We ran PET-OMat-S+D3(BJ) (machine-learned potential) on ScBiSe2Te [R3m] and found that its elastic constant C44 is 31.00 GPa and its Poisson's ratio (Hill average) is 0.256.
When ordered Sn₀.₅Si₀.₅C [P3m1] (-0.75% (0001) biaxial strain) is calculated with PBEsol, the volume is 12.9 Å³ per atom.
When ordered Sn₀.₃₁₂₅Ge₀.₃₁₂₅Si₀.₃₇₅ [Cm] (+2.25% (001) biaxial strain) is calculated with PBEsol, the computed band gap is 0.00 eV.
When Ga₆P₅As [P3m1] is calculated with PBEsol, the lowest optical phonon at the zone centre (negative if imaginary) is 44.81 cm⁻¹.
When cubic KSF [Fm3̄m] is calculated with r2SCAN (remark: without LO-TO splitting), the highest zone-center phonon is 733 cm⁻¹. Experiment gives it a highest zone-centre phonon of 722 cm⁻¹ (cubic, powder, infrared and INS).
We ran PBEsol on aluminium [Fmmm] and found that its density of states within about 0.4 eV of the Fermi level is 0.390 states/eV per atom, its Drude plasma energy (mean over directions) is 9.712 eV and its resistivity times mean free path, ρλ (mean over directions) is 6.947 10⁻¹⁶ Ω m². As measured, Al (Fm-3m) has a plasma energy of 14.8 eV and a product of resistivity and mean free path of 7.6 10⁻¹⁶ Ω m² (single crystal, by Fuchs' model, residual resistivity against thickness).
When HfGeSi₂O₈ [I4̄m2] (-2% (001) biaxial strain) is calculated with MACE-MPA-0 (machine-learned potential), the energy relative to the unstrained cell is 10.39 meV/atom and the mean in-plane stress, positive in tension is -8.469 GPa.
We ran HSE06@PBE on Al₃PAs₂ [I4̄m2] (-2.25% strain applied along the [100] axis) and found that its computed band gap is 1.95 eV.